First-principles data

In the lab, Cu2SnS3 (Cc) shows a formation enthalpy of -264 kJ/mol (from its formation enthalpy from sulphides). With DFT-HSE06, we obtain for dicopper tin trisulfide (space group Cmc2₁) an energy of formation of -0.43 eV/atom.